## Cu3Te2 (P4mm), +4.5% biaxial strain in the (001) plane
RPBE results
average DOS within approximately ±0.2 eV of the Fermi level: 0.468 states/eV per atom

## CuPt-ordered GaAlAs2 (R3m)
GFN1-xTB (tight binding) results
volume: 22.8 Å3/atom

## ordered In0.5Al0.5N (P3m1), +3% uniaxial strain along [0001], other dimensions held
PBEsol results
average nearest-neighbor distance: 1.995 Å
minimum first-shell distance around N: 1.900 Å
longest N bond length in the first coordination shell: 2.225 Å

## WMo2VSO7 (Cm)
PBE+D3(BJ) results
volume: 12.2 Å3/atom

## L12 Cu3Pd
PBE results
second-order elastic constant C44: 70.41 GPa
Poisson's ratio from the Hill-averaged bulk and shear moduli: 0.349
polycrystalline P-wave velocity: 4.701 km/s
transverse elastic wave velocity in the polycrystal: 2.263 km/s
elastic-constant Debye temperature T_D: 323.8 K
experimental value: Cu3Pd (Fm-3m): Debye temperature = 323 K (calorimetric, disordered)

## NaLiAs2F12 (R-3m)
BLYP results
remark: doubtful
hole effective mass (harmonic mean over directions): 4.890 m₀

## α-Al, -2.4% biaxial strain in the (110) plane
PBE results
volume: 16.2 Å3/atom
experimental value: unstrained Al (Fm-3m): volume = 16.60 Å³/atom (diffraction)

## α-Bi, +3% uniaxial strain along [1-100], other dimensions held
AM05 results
ΔE vs. the undeformed cell: 6.872 meV per atom
uniaxial stress (tension positive): 2.040 GPa

## FeCoPdNi (Pmmm), -3% uniaxial strain along [010]
PBEsol results
net magnetic moment μ: 1.40 μ_B/atom
experimental value: unstrained Fe0.25Co0.25Ni0.25Pd0.25 (alloy, Fm-3m): saturation moment per atom = 1.458 μB (50 K, isothermal magnetization curve)

## rutile WO2
AM05 results
average DOS within approximately ±0.2 eV of the Fermi level: 0.296 states/eV per atom

## NbHf2FeO8 (Cmm2)
PBEsol results
remark: doubtful
electron effective mass: 1.79 m₀

## hcp Pd
r2SCAN results
lowest Γ-point phonon frequency excluding acoustic modes (imaginary reported as negative): 62.51 cm^-1